Computed values

formula; space group; system; functional; volume [Å³/atom]; experiment
CsNO3; R32; -; SevenNet-0 (machine-learned potential); 23.7; CsNO3 (P31): volume 17.70 Å³/atom (diffraction)
hexagonal RbCsIn2Se4; P-6m2, No. 187; -; PBEsol; 29.0; -
Ga2Al3As5; Cm; -2.4% uniaxial strain along [100]; vdW-DF3-opt1; 22.7; -
cubic BaMoO3; -; uniaxial strain ε = -1% along [001]; HSE12s; 12.8; -